DFT results

PbB2O4 (Cccm) / PBEsol / formation energy -2.09 eV/atom; vs measured: PbB2O4 (phase not stated): formation enthalpy -372 kcal/mol (polycrystal, 298 K, solution calorimetry)
ZnAs2 (I4122) / HSEsol / calculated minimum direct band gap 1.399 eV; vs measured: ZnAs2 (P21/c): band gap 0.98 eV (300 K, exciton line in transmission plus binding energy)
LaZnAl (P63mc) / rMS-RPBEl / calculated band gap 0.00 eV
TaTi5Fe2 (P-4m2) / vdW-DF-cx (remark: doubtful: it includes the strain energy of another functional's geometry) / formation energy -0.08 eV/atom
Hf5MoCo4 (P4/mmm), +4.5% shear strain between [100] and [001] / LDA / total magnetic moment per atom 0.10 μB per atom
Al8Sn (I4/mmm) / LDA / formation energy 0.07 eV/atom
MnCu14Sn (P4/mmm) / HSE06 / total magnetic moment per atom 0.29 μB per atom
Rh5Cu2 (Immm), +2.4% strain along [001], no Poisson relaxation / HSE12s / calculated band gap 0.00 eV
Pb5Ge4Si7 (Pm), in the Sn5Ge4Si7 lattice / r²SCAN / nearest-neighbor distance averaged over all atoms 2.535 Å / ⟨d⟩ from the Pb site to its 4 NNs 2.876 Å
AgCuCdSiTe4 (I-4), biaxial ε∥ = -0.8%, (001) plane / r²SCAN / cell volume per atom 29.5 A^3/atom
CaSnCd2O4 (Aem2) / PBEsol (remark: doubtful) / energy per atom referenced to the Pmm2 atomic arrangement -44.66 meV/atom
Sr2FeIr4Ge3 (P-4m2), uniaxially strained by -1.5% along [110] / r²SCAN / electronic density of states near the Fermi level (within about 0.2 eV) 0.482 states/eV per atom / DOS spin polarization near EF -27.06 % / maximum spin magnetic moment on a single atom 3.244 μ_B / strain energy per atom 2.202 meV/atom / longitudinal stress in uniaxial tension (+) or compression (−) -2.488 GPa
Mn6ZnGe (P-6m2) / r2SCAN+rVV10 / electronic density of states near the Fermi level (within about 0.2 eV) 0.897 states/eV per atom / DOS spin polarization near EF -51.66 % / maximum spin magnetic moment on a single atom 3.710 μ_B
KFeHf2O6 (Amm2) / r2SCAN+rVV10 (remark: not the ground state; doubtful: it includes the strain energy of another functional's geometry) / formation energy -2.86 eV/atom
SnSSe (P2) / r2SCAN+D3(BJ) / arithmetic mean of the Voigt and Reuss shear moduli 11.39 GPa / isotropic Young's modulus in the Voigt–Reuss–Hill (VRH) scheme 29.52 GPa / VRH Poisson's ratio 0.296
LaInGa (P63/mmc) / PET-OMAD-S (machine-learned potential) / arithmetic mean of the Voigt and Reuss shear moduli 27.29 GPa / isotropic Young's modulus in the Voigt–Reuss–Hill (VRH) scheme 70.10 GPa / C11 108.5 GPa / C12 44.29 GPa / C13 45.67 GPa / C33 48.95 GPa
Zn4SSe2Te (C222) / PET-OMat-S (machine-learned potential) / bulk modulus 54 GPa
Mn4Fe7RhSi4 (P-43m) / PBEsol / lattice parameter a 5.573 Å / ρ 7.923 g/cm^3 / nearest-neighbor distance averaged over all atoms 2.383 Å
Zr3Ir2Cu (Cmmm) / LAK / electronic density of states near the Fermi level (within about 0.2 eV) 0.530 states/eV per atom
RuIrNi2Al4 (Pmm2) / MACE-MPA-0 (machine-learned potential) / cell volume per atom 12.9 A^3/atom
Na2LiWO3H3 (R3) / HLE16 / calculated band gap 3.54 eV
BiSb3As4S4 (Cm) / rev-vdW-DF2 / formation energy -0.16 eV/atom
LiCu3ZrTe4 (P-43m) / LAK / formation energy -0.60 eV/atom
FePt4Zn (P4/mmm) / PBEsol / minimum optical phonon frequency ω_min at the Γ point (imaginary modes negative) 59.27 cm^-1
Sc2CF2 (R-3m), sheared by +1.5% between the [11-20] and [0001] axes / r2SCAN+D3(BJ) / calculated minimum direct band gap 1.690 eV
AgFeSnSe4 (Imma), +1% biaxial strain in the (001) plane / HSEsol / total magnetic moment per atom 0.14 μB per atom
SbInO3 (Cm) / r²SCAN / CBM effective mass 0.47 m_e
Sr3PbSn2O9 (P-3m1), in the Ba3PbSn2O9 lattice / HSE06 / nearest-neighbor distance averaged over all atoms 2.240 Å / ⟨d⟩ from the Sr site to its 12 NNs 2.950 Å
Ru4Ni5 (I4/mmm) / PBEsol / bulk modulus 272 GPa
GdCu2Ge2 (I4/mmm) / PBEsol / lattice parameter a 4.031 Å / length of lattice vector c 10.17 Å / ρ 8.638 g/cm^3 / nearest-neighbor distance averaged over all atoms 2.547 Å; vs measured: a = 4.057, c = 10.248 Å (CeAl2Ga2 type)
Ti3MoCo2Si3 (Amm2), +1% biaxial strain in the (001) plane / r²SCAN / cell volume per atom 13.7 A^3/atom
Sc3O (P6322), +1.5% biaxial strain in the (0001) plane, other dimensions held / LDA / electronic density of states near the Fermi level (within about 0.2 eV) 1.484 states/eV per atom